Calculated properties

When Cu on the Zn site (site 6 of 6) in CdZn<sub>3</sub>S<sub>2</sub>Te<sub>2</sub> (#8) (1 of 12 replaced) is calculated with r²SCAN, the lattice constant a is 28.46 Å, the lattice constant b is 4.051 Å, the lattice constant c is 7.191 Å, the mean distance from the doped site to its 4 nearest neighbours is 2.476 Å and the change in volume per atom is -1.292 %.

When Co2NiCu2 (R-3m) is calculated with PET-OMat-S (machine-learned potential), the elastic constant C44 is 59.02 GPa, the Poisson's ratio (Hill average) is 0.317, the longitudinal speed of sound in a polycrystal is 5.492 km/s, the transverse speed of sound in a polycrystal is 2.841 km/s and the elastic Debye temperature is 423.3 K.

We ran N12 on neutral Co on the Ni site in Fe<sub>4</sub>Co<sub>3</sub>Ni (#47) (32 atoms/cell) and found that its density of states within about 0.4 eV of the Fermi level is 1.068 states/eV per atom, its spin polarisation near the Fermi level is -74.33 %, its net spin moment of the cell is 66.21 μB and its largest spin moment on one atom is 2.682 μB.

When W<sub>4</sub>Co<sub>8</sub>NiPt<sub>3</sub> (#139) is calculated with MACE-MPA-0 (machine-learned potential), the shear modulus (Hill average) is 144.4 GPa, the Young's modulus (Hill average) is 366.3 GPa, the highest zone-centre vibration of the computed cell is 260.4 cm⁻¹, the energy of mixing from WCo2Pt and WCo2Ni in the P4/mmm structure is 4.983 meV/atom, the Poisson's ratio (Hill average) is 0.268 and the longitudinal speed of sound in a polycrystal is 5.499 km/s.

When CaMgGe (P4/nmm) is calculated with r²SCAN, the volume is 23.6 Å³/atom.

When a (11-20)-oriented surface of hexagonal cesium vanadium trichloride (#194) (thickness t = 10.8 Å) is calculated with GGA-PBEsol (remark: not the ground state), the surface energy is 0.18 J/m2.

When a neutral S vacancy (next to 3 Sn) in SnPt2S2Se4 (P3m1) (36-atom cell, from the pure elements) is calculated with r2SCAN+D3(BJ), the defect formation energy is 2.01 eV.

We ran HSE on the (100) surface of CdHg2SeTe2 (Cmc21) (13.5 Å film) and found that its ionization energy is 5.71 eV.

We ran GGA-PBEsol on MgZrZnSn (#2) and found that its density of states within about 0.4 eV of the Fermi level is 0.375 states/eV per atom, its shear modulus (Hill average) is 57.44 GPa, its Young's modulus (Hill average) is 141.5 GPa, its Poisson's ratio (Hill average) is 0.232, its longitudinal speed of sound in a polycrystal is 5.028 km/s and its transverse speed of sound in a polycrystal is 2.971 km/s.

When platinum digermanide (#225) is calculated with GGA-PBEsol, the volume is 18.0 Å³/atom. Experiment gives PtGe2 (Pnnm) a volume of 17.39 Å³/atom (diffraction).

When a neutral Zr vacancy in ZrWMoN<sub>2</sub> (#9) (pure-element reservoirs, 30-atom supercell) is calculated with HSE (remark: doubtful: it includes the strain energy of another functional's geometry), the defect formation energy is 3.74 eV.

We ran GGA-PBEsol on the (110) surface of TiSnS4 (Imma) (7.5 Å film) and found that its electron affinity is 5.51 eV.

We ran r²SCAN on a (11-20)-oriented surface of V<sub>6</sub>WO<sub>12</sub> (#148) (thickness t = 8.9 Å) and found that its ionization energy is 3.70 eV.

When NiPtS<sub>2</sub> (#98) is calculated with r2SCAN+rVV10, the density of states within about 0.4 eV of the Fermi level is 0.364 states/eV per atom.

We ran PET-OMat-S (machine-learned potential) on the (010) surface of Cd4ZnS4Te (Imm2) (8.3 Å film) and found that its surface energy is 0.27 J/m2.

When the (100) surface of Sc2Ge (P4/nmm) (10.1 Å film) is calculated with r²SCAN, the surface energy is 1.37 J/m2.

When a (001)-oriented surface of Sc<sub>5</sub>Co<sub>2</sub> (#15) (thickness t = 6.3 Å) is calculated with HSE, the density of states within about 0.2 eV of the Fermi level is 0.728 states/eV per atom.

We ran HSE on a neutral Mn vacancy (8-fold site) in Mn<sub>4</sub>FeGe<sub>3</sub> (#162) (pure-element reservoirs, 32-atom supercell) (remark: doubtful: it includes the strain energy of another functional's geometry) and found that its defect formation energy is 0.54 eV.

When B<sub>3</sub>N<sub>2</sub>P (#119) is calculated with rev-vdW-DF2 (remark: doubtful), the hole mass (harmonic mean over directions) is 0.299 m_e.

When cesium hexabromouranate(IV) (#225) is calculated with SOGGA, the largest spin moment on one atom is 2.087 μB.

When Ta on the W site (site 2 of 2) in TiW<sub>2</sub>NbO<sub>8</sub> (#25) (1 of 4 replaced) is calculated with PBEsol+DMFT, the largest lasting moment of a d shell in the paramagnet is 0.292 μB and the largest instantaneous moment of a d shell is 1.471 μB.

We ran rVV10 on a sheet of HfZrS<sub>2</sub>Se<sub>2</sub> (#12) (1-layer slab) and found that its calculated band gap is 0.77 eV.

We ran GGA-PBEsol on a neutral Mo vacancy (site 1 of 3) in WMo (#38) (36 atoms/cell) (remark: doubtful) and found that its density of states within about 0.4 eV of the Fermi level is 0.551 states/eV per atom.

When a (10-10)-oriented surface of Sc<sub>2</sub>ZrO (#194) (thickness t = 10.9 Å) is calculated with HSE, the density of states within about 0.2 eV of the Fermi level is 0.741 states/eV per atom.